We ran DFT-r2SCAN on CsCl-type CsBr (space group Pm-3m) and found that its c66 is 8.2 GPa.
When Bi2MnTe4 (space group R-3m) is calculated with DFT-r2SCAN, the c66 is 21.5 GPa.
In the lab, TiB2 (P6/mmm) shows a C66 of 302.7 GPa (resonant ultrasound spectroscopy). We ran DFT-r2SCAN on AlB2-type TiB2 and found that its c66 is 304 GPa.
When NaCl-type NaI is calculated with DFT-r2SCAN, the c66 is 8.3 GPa.